Simulation summary

| Formula | Symmetry | System | Functional | Remark | Result | measured |
|---|---|---|---|---|---|---|
| Be2AlPN4 | Pmn2_1 | - | HSE06 hybrid DFT | - | volume per atom 8.3 Å^3/atom | - |
| Pr2MoB2O9 | P-1 | - | HSE06 hybrid DFT | 4f moments left out | net spin moment 0.00 μ_B/atom | - |
| CaYbSi | F-43m | - | HSE06 hybrid DFT | - | computed Eg^dir 0.63 eV | - |
| Pt2Be2Tl | I4/mmm | (112) slab | r2SCAN meta-GGA | - | specific surface energy 0.33 J/m2 | - |
| Tl2PbTeCl2 | I4/mmm | - | r2SCAN+rVV10 | - | ΔEf -0.92 eV per atom | - |
| pucherite (bismuth orthovanadate) | - | temperature: 300 | HSE06 hybrid DFT | - | c-axis lattice thermal conductivity at room temperature from the Boltzmann transport equation with HSE06 0.66 W/(m·K) | BiVO4 (C2/c): thermal conductivity = 1.74 W/(m K) (polycrystal, 96% dense, 295 K, laser flash diffusivity with DSC heat capacity) |
| CuTcO4 | Cmcm | temperature: 600, bands: hse06, carriers: holes, doping: 19 | r2SCAN's bands fitted to HSE06's (with spin-orbit coupling) | - | SOC-included HSE06 gap of the input bands 1.20 eV | - |
| InCrO3 | R-3 | - | r2SCAN meta-GGA | - | bulk modulus K 201 GPa | - |
| Ac5Pb3Ge | P63/mcm | (11-20) surface | r2SCAN meta-GGA | - | specific surface energy 0.76 J/m2 | - |
| MgHgSn2P4 | I-42m | - | r2SCAN+rVV10 | - | net spin moment 0.00 μ_B/atom | - |
| TiN3 | P4/mmm | - | r2SCAN meta-GGA | - | ΔEf -0.76 eV per atom | - |
| platinum ditelluride (PtTe2) | R-3m | - | r2SCAN+rVV10 | - | shear modulus μ 19 GPa; Young's modulus of elasticity 50 GPa | - |
| CrPO4 | Cmmm | - | r2SCAN+U | - | largest local moment 2.31 μ_B; magnetization 0.00 T; energy by which FM order is favored over the best competing order -116 meV per magnetic atom | CrPO4 (Cmcm): ordered moment = 2.55 μB (for Cr, give or take 0.1, at 5 K, by neutron diffraction, on a powder) |
| K2NaNi3H9 | R-3m | - | r2SCAN meta-GGA | without scattering by spins | a-axis lattice thermal conductivity at room temperature (r2SCAN, phonon BTE) 6.51 W/(m·K); b-axis lattice thermal conductivity at room temperature from the Boltzmann transport equation with r2SCAN 6.51 W/(m·K); lattice thermal conductivity along the c axis at room temperature (BTE, r2SCAN) 12.15 W/(m·K); isotopically pure average lattice thermal conductivity at room temperature (r2SCAN, BTE) 8.70 W/(m·K); highest principal lattice thermal conductivity (LTC) at room temperature from an r2SCAN phonon BTE calculation 12.15 W/(m·K) | - |
| Ag2SiS3 | Cmc2_1 | - | r2SCAN+rVV10 | - | ΔEf -0.45 eV per atom | - |
| TlCuThTe3 | Cmcm | - | r2SCAN+rVV10 | - | net spin moment 0.00 μ_B/atom | - |
| Ag5Ta3F20 | Cmm2 | - | HSE06 hybrid DFT | - | volume per atom 16.0 Å^3/atom | - |
| Cs2PbGe | I-4c2 | (112) surface | r2SCAN meta-GGA | may be polar | specific surface energy 0.21 J/m2 | - |
| Fe5RhO9 | P3c1 | - | Meep, on r2SCAN with the gap of HSE06 | - | extinction ratio of the wire-grid polariser at a wavelength of 193 nm 28.3 dB; wire-grid transmittance T at λ = 193 nm 28 % | - |
| Nb2In11S4 | P-3m1 | - | r2SCAN meta-GGA | - | computed bandgap 0.00 eV | - |
| Y2AsTe | R-3m | (10-14) surface | r2SCAN+rVV10 | - | workfunction 3.07 eV | - |
| Li5V4N8 | P1 | - | GGA-PBEsol | - | shear modulus μ 45 GPa; Young's modulus of elasticity 114 GPa | - |
| chalcopyrite copper aluminium ditelluride | - | - | HSE06 hybrid DFT | - | computed Eg^dir 2.27 eV; computed band-gap energy (incl. SOC) 2.04 eV | band gap = 2.06 eV (approximate), band gap = 2.06 eV |
| ZrTi3O8 | P2 | (11-1) slab | r2SCAN meta-GGA | - | specific surface energy 1.16 J/m2 | - |